Formula & Symmetry & Case & Method & Remark & Result & experimental value \\
\hline
ScAlN2 & P-4m2 & - & PBEsol & - & static dielectric constant 11 & - \\
GeSi5N8 & R-3m & 3 GPa & PBEsol & - & lattice constant a 5.523 Å; lattice constant c 13.60 Å; density 4.509 g/cm³; mean distance to the nearest neighbour 1.815 Å; shortest distance from Ge to its first shell of neighbours 1.951 Å; longest distance from Ge to its first shell of neighbours 1.951 Å & - \\
KBiNb2O6 & Amm2 & - & PBEsol & - & density 6.691 g/cm³; mean distance to the nearest neighbour 2.105 Å; lattice constant a 8.103 Å; lattice constant b 5.657 Å; lattice constant c 5.737 Å; mean distance from the Nb site to its 6 nearest neighbours 2.022 Å & - \\
ZrHf2CAs & R3m & - & PBEsol & - & formation energy -0.7 eV per atom & - \\
NiZr3Si4 & Pm & - & SevenNet-0 (machine-learned potential) & - & lowest optical phonon at the zone centre (negative if imaginary) 88.85 cm⁻¹ & - \\
VCoNiSi3 & R3m & +3.6% uniaxial strain along [0001] & PBEsol & - & volume 13 Å³ per atom & - \\
SiGe & P3m1 & -0.75% strain applied along the [0001] axis & Tersoff (force field) & - & energy relative to the unstrained cell 0.596 meV/atom; uniaxial stress, positive in tension -1.213 GPa & - \\
cubic calcium ferrate(IV) & - & - & LDA & - & volume 10 Å³ per atom & - \\
PbSiAs2 & R3m & - & PBE+D3(BJ) & - & volume 28 Å³ per atom & - \\
hexagonal lanthana & - & biaxially strained by +2.25% in the (0001) plane, cell otherwise fixed & HSE06@PBE & - & theoretical band gap 5.6 eV & unstrained La2O3 (P-3m1): band gap 5.4 eV \\
GeSi5 & P3m1 & - & LDA & - & formation energy 0.0 eV per atom & - \\
benitoite-type TiBaSi3O9 & - & -0.5% (10-10) biaxial strain & PBEsol & - & volume 13 Å³ per atom & unstrained TiBaSi3O9 (P-6c2): volume 13.31 Å³/atom (diffraction) \\
InHg2 & I4/mmm & - & SCAN & doubtful: it includes the strain energy of another functional's geometry & formation energy 0.0 eV per atom & - \\
CoFeRuSi & F-43m & - & MACE-MPA-0 (machine-learned potential) & - & bulk modulus 241 GPa & - \\
NbW3S7Se & P3m1 & - & r2SCAN+D3(BJ) & - & volume 19 Å³ per atom & - \\
Sr3In & Fm-3m & - & LDA+SOC & - & density of states within about 0.2 eV of the Fermi level 0.794 states/eV per atom; mean Fermi velocity 3.539 10⁵ m/s & - \\
Al2Mg3N4 & C2/c & +1.2% strain applied along the [100] axis & r²SCAN & - & volume 11 Å³ per atom & - \\
PbSiO4 & I41md & - & r²SCAN & doubtful: it includes the strain energy of another functional's geometry & formation energy -1.8 eV per atom & - \\
In3Sc4N7 & R3m & - & PBEsol & - & volume 12 Å³ per atom & - \\
MnSbO3F & P21/c & - & r²SCAN & - & net magnetic moment 0.0 μB per atom & - \\
TaY3O7 & C2221 & - & PBEsol & - & volume 13 Å³ per atom & volume 13.17 Å³/atom (diffraction) \\
vacancy-ordered double perovskite potassium hexachlorotitanate & Fm-3m & - & PET-MAD-S 1.6 (machine-learned potential) & - & volume 26 Å³ per atom & volume 26.08 Å³/atom (diffraction) \\
Fe2BiTiO6 & R3 & - & PBEsol & - & lattice constant a 5.270 Å; lattice constant c 14.06 Å; density 6.845 g/cm³; mean distance to the nearest neighbour 1.984 Å; shortest distance from Fe to its first shell of neighbours 1.951 Å; longest distance from Fe to its first shell of neighbours 2.153 Å & - \\
MnP-type nickel monosilicide & Pnma & biaxially strained by -3% in the (010) plane, cell otherwise fixed & PBEsol & - & mean distance to the nearest neighbour 2.234 Å; shortest distance from Ni to its first shell of neighbours 2.234 Å; longest distance from Ni to its first shell of neighbours 2.593 Å & - \\
LaZr3Si4 & Pm & -0.75% biaxial strain in the (001) plane & r²SCAN & - & lattice constant a 5.471 Å; lattice constant b 3.788 Å; lattice constant c 7.513 Å; density 5.600 g/cm³; mean distance to the nearest neighbour 2.626 Å; shortest distance from Si to its first shell of neighbours 2.446 Å & - \\
GeBi3SbTe7 & P3m1 & 4 GPa & rev-vdW-DF2 & doubtful: the gap is so narrow that the bands may be inverted & mean electron effective mass 0.05 electron masses & - \\
β-silicon carbide & - & - & SCAN & - & volume 10 Å³ per atom & volume 10.35 Å³/atom (diffraction) \\
Zr3HfCN3 & Amm2 & -1.2% strain applied along the [001] axis & r²SCAN & - & density of states within about 0.2 eV of the Fermi level 0.255 states/eV per atom; energy relative to the unstrained cell 2.889 meV/atom; uniaxial stress, positive in tension -6.643 GPa & - \\
AlGaSb2 & R3m & -4.5% strain applied along the [11-20] axis & PBEsol & - & energy relative to the unstrained cell 15.99 meV/atom; uniaxial stress, positive in tension -3.977 GPa & - \\
Ta2ZrC3 & P-3m1 & under uniaxial strain of +2.4% in the [0001] direction, other dimensions fixed & PBEsol & - & density of states within about 0.2 eV of the Fermi level 0.297 states/eV per atom; energy relative to the unstrained cell 10.89 meV/atom; uniaxial stress, positive in tension 12.47 GPa & - \\
Pu2C3-type lanthanum sesquicarbide & - & - & PBE & - & density of states within about 0.4 eV of the Fermi level 0.642 states/eV per atom & - \\
MoZrCN & P3m1 & shear strain of +3.38% between the [11-20] and [1-100] directions & PBE & - & mean distance to the nearest neighbour 2.223 Å; shortest distance from N to its first shell of neighbours 2.229 Å; longest distance from N to its first shell of neighbours 2.326 Å & - \\